Calculated properties

crystal; space group; case; functional; remark; result; lab value
Cu₂InGaO₄; P3̄m1, No. 164; -; PBEsol; -; "elastic constant C33 413.9 GPa; elastic constant C44 22.59 GPa; Poisson's ratio (Hill average) 0.364; longitudinal speed of sound in a polycrystal 5.669 km/s; transverse speed of sound in a polycrystal 2.621 km/s; elastic Debye temperature 380.8 K"; -
W₃Ta₅; P2/m, No. 10; -; PBE; -; density of states within about 0.2 eV of the Fermi level 0.796 states/eV per atom; -
TaNbFe₄In₂; R3̄m, No. 166; -1.2% biaxial strain in the (0001) plane; PBE; doubtful; density of states within about 0.2 eV of the Fermi level 0.190 states/eV per atom; -
δ1-molybdenum mononitride; -; -1.5% biaxial strain in the (0001) plane; PET-OMat-S (machine-learned potential); -; "energy relative to the unstrained cell 8.002 meV/atom; mean in-plane stress, positive in tension -8.501 GPa"; -
MgCdZn2O4; Cm; -; PW91; -; calculated smallest direct gap 0.927 eV; -
Bi₂OS₂; P4/nmm, No. 129; -; PET-OMat-S+D3(BJ) (machine-learned potential); -; volume 21.6 Å³ per atom; -
NiCu₂; I4/mmm, No. 139; +1.6% biaxial strain in the (001) plane; LDA; -; volume 10.6 Å³ per atom; -
Al₂Ru; Fm3̄m, No. 225; -; PBE; -; "elastic constant C44 40.38 GPa; Poisson's ratio (Hill average) 0.353; longitudinal speed of sound in a polycrystal 5.929 km/s; transverse speed of sound in a polycrystal 2.826 km/s; elastic Debye temperature 368.9 K"; Al2Ru (orthorhombic TiSi2 type, Fddd): Debye temperature 520 K (ceramic, from elastic constants, ultrasonic pulse echo)
B1 lead(II) telluride; -; -1.2% uniaxial strain along [001]; PBEsol; -; lowest optical phonon at the zone centre (negative if imaginary) 43.26 cm⁻¹; -
GeSi5; Imm2; -; r2SCAN; doubtful: it includes the strain energy of another functional's geometry; formation energy 0.01 eV per atom; -
Pb₂TiVO₆; P4/mmm, No. 123; -; WC; -; density of states within about 0.2 eV of the Fermi level 0.300 states/eV per atom; -
Hf₃Ti₃N₄O₆; Cm, No. 8; +2.4% biaxial strain in the (001) plane; r2SCAN; -; volume 13.1 Å³ per atom; -
α-quartz silicon dioxide; -; -3% biaxial strain in the (0001) plane; PBE; -; "energy relative to the unstrained cell 7.266 meV/atom; mean in-plane stress, positive in tension -2.654 GPa"; -
WMoSeTe3; P3m1; -3% biaxial strain in the (0001) plane, other dimensions held; HSE06@PBE; -; calculated smallest direct gap 1.417 eV; -
YNi₂B₂C (yttrium nickel borocarbide); I4/mmm, No. 139; +1.5% biaxial strain in the (110) plane; PBEsol; -; "lattice constant a 3.516 Å; lattice constant c 10.46 Å; density 6.160 g/cm³; mean distance to the nearest neighbour 1.854 Å; shortest distance from Ni to its first shell of neighbours 2.081 Å; longest distance from Ni to its first shell of neighbours 2.081 Å"; unstrained YNi2B2C (I4/mmm): a = 3.527, c = 10.553 Å (100 K)
Sr₂MgIrO₆; Fm3̄m, No. 225; +2% biaxial strain in the (111) plane, other dimensions held; PBE; -; "mean distance to the nearest neighbour 2.141 Å; shortest distance from Sr to its first shell of neighbours 2.815 Å; longest distance from Sr to its first shell of neighbours 2.870 Å"; -
GaAlNAs; R3m, No. 160; -; PBE; -; "density of states within about 0.2 eV of the Fermi level 0.143 states/eV per atom; mean Fermi velocity 3.987 10⁵ m/s"; -
Pb2ZrTiO6; R3m; -; PBEsol; -; energy relative to the Amm2 structure -5.12 meV/atom; -
Mg2C; Fm-3m; -2.4% uniaxial strain along [001]; LDA; -; "hole mass (harmonic mean over directions) 0.432 m_e; energy relative to the unstrained cell 7.362 meV/atom; uniaxial stress, positive in tension -7.607 GPa"; -
MgCdS2; P3m1; at 2 GPa; mBJ; -; calculated smallest direct gap 3.589 eV; -
alpha-manganese(II) telluride; P6₃/mmc, No. 194; -2% biaxial strain in the (0001) plane; PBE+rVV10L; -; "mean Fermi velocity 3.225 10⁵ m/s; largest spin moment on one atom 3.895 μB"; unstrained MnTe (NiAs type, P63/mmc): ordered moment 5 μB (for Mn)
Ca2TiSnO6; Fm-3m; -; MACE-MPA-0+D3(BJ) (machine-learned potential); -; bulk modulus 175 GPa; -
Ti2Co3Al3; P-4m2; +0.75% biaxial strain in the (001) plane; EAM (force field); doubtful: it relaxed to a cell whose proportions differ from the given one's by over 8%; "energy relative to the unstrained cell 0.581 meV/atom; mean in-plane stress, positive in tension 0.828 GPa"; -
SnGeO3; C2/c; -; PBEsol; -; hole mass (harmonic mean over directions) 1.187 m_e; -